First-principles data

Crystal & Space group & System & Method & Remark & Result & experiment \\
\hline
triclinic Mg$_4$SnGeSi$_2$N$_8$ & P1, triclinic & uniaxially strained by +0.75% along [100] & PBE & - & volume 12.0 Å3/atom & - \\
monoclinic ordered Sn$_{0.375}$Ge$_{0.625}$ & Cm, monoclinic & shear strain of +2.25% between the [010] and [100] directions & r²SCAN & - & average DOS within approximately ±0.2 eV of the Fermi level 0.113 states/eV per atom; elastic strain energy 1.224 meV/atom; shearing stress 0.636 GPa & - \\
orthorhombic TiSi & Cmmm, orthorhombic & under biaxial strain of +3% in the (001) plane, other dimensions fixed & PET-OMAD-S (machine-learned potential) & - & elastic strain energy 22.18 meV/atom; half-trace of the in-plane stress tensor (compression negative) 7.795 GPa & - \\
monoclinic ordered Sn$_{0.25}$Si$_{0.75}$O$_2$ & P2/m, monoclinic & - & PBEsol & - & calculated min. direct gap 2.982 eV & - \\
cubic TiO$_2$ & Fd-3m, cubic & 3 GPa & PBE & - & static dielectric constant 6.8 & TiO2 (rutile, P42/mnm) at ambient pressure: static permittivity 100 (static) \\
monoclinic ordered PbGe$_{0.25}$Sn$_{0.75}$ & P2, monoclinic & - & PBEsol & - & average DOS within approximately ±0.2 eV of the Fermi level 0.174 states/eV per atom & - \\
Mo3 Re1 S8 & P-6m2, no. 187 & biaxial ε∥ = +1%, (0001) plane & PBE+D3(BJ) & - & volume 17.4 Å3/atom & - \\
MnFePt & Fmm2 & -4.5% uniaxial strain along [001] & PBE & doubtful & elastic strain energy 12.29 meV/atom & - \\
monoclinic Zr$_2$CoCu & Pm, monoclinic & uniaxially strained by +0.75% along [001] & PBEsol & - & average DOS within approximately ±0.2 eV of the Fermi level 0.910 states/eV per atom; avg. Fermi velocity v$_F$ 2.270 10⁵ m/s & - \\
trigonal Te & P3121 & +1% biaxial strain in the (0001) plane & PBE & - & a 4.560 angstrom; c lattice constant 5.918 angstrom; density ρ 5.964 g/cc; ⟨d$_{NN}$⟩ 2.885 angstrom; distance from tellurium to the closest atom in its first coordination shell 2.885 angstrom; maximum first-shell Te–neighbour separation r$_{max}$ 2.885 angstrom & unstrained Te (A8, hexagonal, P3121): a = 4.457, c = 5.927 Å (298 K); unstrained Te (hexagonal-rhombohedral, P3121): density 6.24 g/cm³ (293 K) \\
tetragonal ScTaO$_4$ & I-4m2, tetragonal & - & AM05 & - & conduction-band effective mass 0.46 m₀ & - \\
cubic ordered Al$_{0.75}$Ga$_{0.25}$P & P-43m, cubic & (111) biaxial strain, ε = +1.6% & PBE & doubtful & conduction-band effective mass 0.44 m₀ & - \\
cubic FeGa$_4$ & Im-3m, cubic & - & PBEsol & doubtful & average DOS within approximately ±0.4 eV of the Fermi level 0.751 states/eV per atom & - \\
hexagonal Cs$_3$AgO & P6$_3$/mmc, hexagonal & - & LDA & - & lowest zone-center optical phonon frequency (negative if imaginary) 16.69 1/cm & - \\
tetragonal ordered Hf$_{0.5}$Zr$_{0.5}$O$_2$ & P-4m2, tetragonal & (001) biaxial strain, ε = +1.6% & PBEsol & - & a 3.626 angstrom; c lattice constant 5.122 angstrom; density ρ 8.227 g/cc; ⟨d$_{NN}$⟩ 2.082 angstrom; distance from zirconium to the closest atom in its first coordination shell 2.087 angstrom; maximum first-shell Zr–neighbour separation r$_{max}$ 2.087 angstrom & - \\
rhombohedral TaMo$_3$N$_4$ & R-3m, rhombohedral & 3 GPa & PBE & - & average DOS within approximately ±0.2 eV of the Fermi level 0.656 states/eV per atom & - \\
rhombohedral Na$_2$Li$_2$TeSe & R3m, rhombohedral & - & r²SCAN & - & volume 25.2 Å3/atom & - \\
Ba2RuCrO6 & I4/mmm & - & PBE+U & - & a 5.671 angstrom; c lattice constant 8.114 angstrom & - \\
WTeO6 & P4mm & - & HSE06@PBE & - & calculated band gap 2.44 eV & - \\
MgZnO2 & P3m1 & -2% biaxial strain in the (0001) plane & PET-OMat-S (machine-learned potential) & - & volume 12.0 Å3/atom & - \\
hcp V & P6$_3$/mmc, hexagonal & - & PBE & without LO-TO splitting & highest-frequency Γ mode without LO–TO splitting 327 1/cm & - \\
trigonal ZrWNbC$_3$ & P3m1, trigonal & - & PET-OMAD-S (machine-learned potential) & - & stiffness matrix element C44 200.2 GPa & - \\
geversite (PtSb$_2$) & - & - & PET-OMat-S (machine-learned potential) & - & volume 23.4 Å3/atom & volume 22.28 Å³/atom (diffraction) \\
orthorhombic MgRu$_6$As$_2$P$_2$ & Amm2, orthorhombic & (001) biaxial strain, ε = -1% & PET-MAD-S 1.6 (machine-learned potential) & - & volume 14.1 Å3/atom & - \\